{"formula": "cubic CaMgNi₄", "sg": "F-43m, no. 216", "xc": "MN12-SX", "density of states within about 0.2 eV of the Fermi level [states/eV per atom]": 0.408}
{"formula": "rhombohedral La₆IrO₁₂", "sg": "R-3, no. 148", "case": "+3% (0001) biaxial strain", "xc": "LDA", "volume [Å³ per atom]": 15.8}
{"formula": "hexagonal Hf₃Zr₃GeSi₂", "sg": "P-62m, no. 189", "case": "keeping the Hf₃Ti₃GeSi₂ lattice", "xc": "LDA", "density of states within about 0.2 eV of the Fermi level [states/eV per atom]": 0.832}
{"formula": "trigonal RuCo₆Ag₃", "sg": "P3m1, no. 156", "case": "under uniaxial strain of +3.6% in the [1-100] direction, other dimensions fixed", "xc": "HSE06", "remark": "doubtful", "energy relative to the unstrained cell [meV/atom]": 9.564, "uniaxial stress, positive in tension [GPa]": 5.703}
{"formula": "orthorhombic VRe", "sg": "Imma, no. 74", "xc": "revTPSS", "density of states within about 0.2 eV of the Fermi level [states/eV per atom]": 0.527, "mean Fermi velocity [10⁵ m/s]": 5.738}
{"formula": "orthorhombic ordered ZnS₀.₁₂₅Se₀.₂₅Te₀.₆₂₅", "sg": "Pmm2, no. 25", "xc": "HSE06", "volume [Å³ per atom]": 26.2}
{"formula": "RuZn4Cd2", "sg": "I4/mmm", "xc": "PBEsol", "elastic constant C33 [GPa]": 146.6, "elastic constant C44 [GPa]": 64.60, "Poisson's ratio (Hill average)": 0.307, "longitudinal speed of sound in a polycrystal [km/s]": 4.521, "transverse speed of sound in a polycrystal [km/s]": 2.384, "elastic Debye temperature [K]": 311.5}
{"formula": "Sn4CdSe2Te3", "sg": "R3m", "xc": "PET-OMAD-S (machine-learned potential)", "volume [Å³ per atom]": 28.2}
{"formula": "trigonal In₂Al₄P₅Sb", "sg": "P3m1, no. 156", "case": "+1.5% (10-10) biaxial strain", "xc": "HSE06", "volume [Å³ per atom]": 24.0}
{"formula": "tetragonal Ti₂RuNiBi₂", "sg": "I-42d, no. 122", "case": "keeping the Ti₂RuNiSb₂ lattice", "xc": "vdW-DF3-opt1", "calculated band gap [eV]": 0.33}
{"formula": "rhombohedral Mg₃La₂O₆", "sg": "R3m, no. 160", "xc": "r²SCAN+rVV10", "mean electron effective mass [electron masses]": 0.60}
{"formula": "tetragonal SrCu₂O₂", "sg": "I4₁/amd, no. 141", "xc": "PBEsol", "remark": "without LO-TO splitting", "highest zone-center phonon frequency [cm⁻¹]": 612}
{"formula": "Ti2VS2Se4", "sg": "P3m1", "xc": "LDA", "remark": "doubtful: it includes the strain energy of another functional's geometry", "formation energy [eV per atom]": -0.96}
{"formula": "Na3BrI2", "sg": "Cm", "case": "Cm order with 50% unlike pairs", "xc": "DD-RSH-CAM", "calculated band gap [eV]": 6.45}
{"formula": "tetragonal CoPd₃", "sg": "P4/nmm, no. 129", "xc": "HISS", "density of states within about 0.2 eV of the Fermi level [states/eV per atom]": 0.580, "spin polarisation near the Fermi level [%]": -72.48}
{"formula": "rhombohedral NaBe₂Zn₂P₃", "sg": "R3m, no. 160", "case": "ordered R3m structure with 67% unlike-atom pairs", "xc": "PBEsol", "shear modulus (Hill average) [GPa]": 37.01, "Young's modulus (Hill average) [GPa]": 92.30, "highest zone-centre vibration of the computed cell [cm⁻¹]": 621.3, "median energy of the optical transitions [eV]": 4.137, "energy relative to the R-3m order with 67% unlike pairs [meV/atom]": -24.56, "Poisson's ratio (Hill average)": 0.247}
{"formula": "monoclinic Zr₆CN₄O", "sg": "C2, no. 5", "case": "under biaxial strain of +3% in the (001) plane, other dimensions fixed", "xc": "HSE06", "calculated band gap [eV]": 0.00}
{"formula": "cubic Ba₄AsS₃", "sg": "Pm-3m, no. 221", "xc": "r2SCAN", "volume [Å³ per atom]": 34.1}
{"formula": "rhombohedral Rb₂K₂CdBi₂", "sg": "R-3m, no. 166", "case": "-1% (10-10) biaxial strain", "xc": "r2SCAN", "lattice constant c [Å]": 29.80, "density [g/cm³]": 3.798, "mean distance to the nearest neighbour [Å]": 3.266, "shortest distance from Cd to its first shell of neighbours [Å]": 2.734, "longest distance from Cd to its first shell of neighbours [Å]": 2.734, "strain normal to the (10-10) plane [%]": 0.550}
{"formula": "rhombohedral AgInSe₂", "sg": "R-3m, no. 166", "xc": "PBEsol", "density of states within about 0.2 eV of the Fermi level [states/eV per atom]": 0.375, "mean Fermi velocity [10⁵ m/s]": 4.684}
{"formula": "orthorhombic CdZr₃O", "sg": "Cmcm, no. 63", "xc": "PBEsol", "lowest optical phonon at the zone centre (negative if imaginary) [cm⁻¹]": 82.97}
{"formula": "trigonal Ni₂AuCuSn₄", "sg": "P-3m1, no. 164", "xc": "AM05", "formation energy [eV per atom]": -0.24}
{"formula": "cubic Cs₂NpCl₆", "sg": "Fm-3m, no. 225", "xc": "PBEsol+U", "volume [Å³ per atom]": 32.7}
{"formula": "rhombohedral CaCu₄In₂Sn", "sg": "R-3m, no. 166", "xc": "PBEsol", "bulk modulus [GPa]": 58}
{"formula": "orthorhombic HfBr₂I₂", "sg": "Cmmm, no. 65", "xc": "TASK", "calculated smallest direct gap [eV]": 2.069}
{"formula": "tetragonal CBr₄", "sg": "I-42m, no. 121", "case": "under 3 GPa", "experiment": "CBr4 (C2/c) at ambient pressure: volume 31.88 Å³/atom (diffraction)", "xc": "r²SCAN+D3(BJ)", "volume [Å³ per atom]": 24.6}
{"formula": "orthorhombic FeCo₄Cu₃", "sg": "Pmmm, no. 47", "case": "under biaxial strain of +3% in the (100) plane, other dimensions fixed", "xc": "EAM (force field)", "energy relative to the unstrained cell [meV/atom]": 17.07, "mean in-plane stress, positive in tension [GPa]": 7.446}
{"formula": "hexagonal Ga₄SiC₄", "sg": "P6₃mc, no. 186", "xc": "SevenNet-l3i5 (machine-learned potential)", "formation energy [eV per atom]": 0.28}
{"formula": "trigonal Sn₅Ge₁₀Pb", "sg": "P3m1, no. 156", "case": "+1% (0001) biaxial strain", "xc": "optB88-vdW", "density of states within about 0.4 eV of the Fermi level [states/eV per atom]": 0.120}
{"formula": "h-BN", "sg": "P63/mmc", "case": "-3% biaxial strain in the (0001) plane", "experiment": "BN (hexagonal (h-BN), P63/mmc): smallest direct gap 6.4 eV (film, 300 K, photocurrent spectroscopy)", "xc": "LDA", "calculated smallest direct gap [eV]": 3.607}
{"formula": "tetragonal Pt₂SeO", "sg": "P4/mmm, no. 123", "xc": "r2SCAN", "density of states within about 0.2 eV of the Fermi level [states/eV per atom]": 0.574, "mean Fermi velocity [10⁵ m/s]": 7.517}
{"formula": "tetragonal ordered Cs₁.₅Rb₀.₅S", "sg": "P-4m2, no. 115", "xc": "LDA", "remark": "without LO-TO splitting", "highest zone-center phonon frequency [cm⁻¹]": 193}